First-principles data

iron sulfide (FeS) (No. 225) was studied in PBE+D2 (remark: not the ground state), where its density of states within about 0.2 eV of the Fermi level equals 1.474 states/eV per atom, its mean Fermi velocity equals 3.064 10⁵ m/s, its spin polarisation near the Fermi level equals -67.42 % and its largest spin moment on one atom equals 2.809 μB. As measured, FeS (P-62c) has an ordered moment of 3.21 μB (for Fe).

Within GGA-PBE, a sheet of TaNbSe2S2I4 is found to have an electron affinity of 3.61 eV.

CdBeSSe (No. 156) was studied in RPBE+U (remark: without LO-TO splitting), where its highest zone-center phonon equals 497 cm⁻¹.

HfZr2NbO8 (P-4m2) was studied in r²SCAN (remark: doubtful), where its density of states within about 0.4 eV of the Fermi level equals 0.248 states/eV per atom.

the Pt-Bi compound PtBi2 (No. 164) (started as P-3m1) was studied in GGA-PBE, where its density of states within about 0.2 eV of the Fermi level equals 0.642 states/eV per atom and its energy relative to the Pa-3 structure equals 43.35 meV/atom.

the Pt-Au-Ru-Al compound PtAuRuAl (No. 47) (at 9 GPa) was studied in r²SCAN, where its density of states within about 0.2 eV of the Fermi level equals 0.759 states/eV per atom and its mean Fermi velocity equals 4.206 10⁵ m/s.

Within DFT-LDA, ordered AlSb0.5As0.5 (No. 115) is found to have an electron effective mass of 0.14 electron masses.

Within r²SCAN, yttrium scandium gallium nitride (YSc2Ga2N5) (No. 44) (+0.8% uniaxial strain along [001]) is found to have a longest distance from Y to its first shell of neighbours of 2.419 Å and a mean transverse strain of -0.178 %.

ThCoGa4 (Cmcm) (-4.5% uniaxial strain along [001]) was studied in r²SCAN, where its energy relative to the unstrained cell equals 14.86 meV/atom and its uniaxial stress, positive in tension equals -6.205 GPa.

Within GFN1-xTB (tight binding), Ga3NO3 (P63/m) (-1.2% biaxial strain in the (10-10) plane) is found to have a volume of 13.9 Å³ per atom.

Within MS2, LuPb2TaO6 (R3) is found to have an electron effective mass of 1.01 electron masses.

Within GFN1-xTB (tight binding), CdGa2O4 spinel (-2% uniaxial strain along [110]) is found to have an energy relative to the unstrained cell of 1.236 meV/atom and a uniaxial stress, positive in tension of -1.639 GPa.

Within SCAN, SnAsO3 (No. 225) is found to have a hole mass (harmonic mean over directions) of 1.006 m_e.

Within r²SCAN, WAs2O7 (No. 14) (+2.4% biaxial strain in the (010) plane) is found to have an electron effective mass of 1.07 electron masses.

Within PBE+D3(BJ), Mo4SSe7 (P3m1) (+1.6% biaxial strain in the (0001) plane) is found to have a volume of 19.9 Å³ per atom.

Within LAK, L11 NiCu is found to have a mean Fermi velocity of 4.789 10⁵ m/s and a largest spin moment on one atom of 0.619 μB.

Within PET-OMat-S (machine-learned potential), the Mn-Fe-Ni compound Mn2Fe2Ni (No. 42) is found to have a shear modulus (Hill average) of 53.90 GPa and a Young's modulus (Hill average) of 145.1 GPa.

cubic KNbO3 (-1% biaxial strain in the (001) plane) was studied in GGA-PBEsol, where its calculated band gap equals 1.53 eV.

ordered CdSe0.5Te0.5 (No. 160) was studied in PET-OMAD-S (machine-learned potential), where its volume equals 31.1 Å³ per atom.

Within PET-OMat-S (machine-learned potential), bismuth niobium oxide (BiNbO4) (No. 52) (+4.5% shear strain between [100] and [010]) is found to have an energy relative to the unstrained cell of 2.426 meV/atom and a shear stress of 1.220 GPa.

ordered Ga0.75Al0.25As (No. 115) was studied in PET-MAD-S 1.6 (machine-learned potential), where its volume equals 22.9 Å³ per atom.

FeSbI (No. 31) was studied in PBEsol+U (remark: without LO-TO splitting), where its highest zone-center phonon equals 266 cm⁻¹.

Nb2S5 (I4/mmm) was studied in r²SCAN, where its formation energy equals -0.62 eV per atom.

half-Heusler MnPtSn (No. 216) (at 3 GPa) was studied in GGA-PBE, where its magnetic moment equals 1.19 μB per atom. In experiments on MnPtSn (C1b, F-43m) at ambient pressure, the saturation moment per atom is 1.17 μB.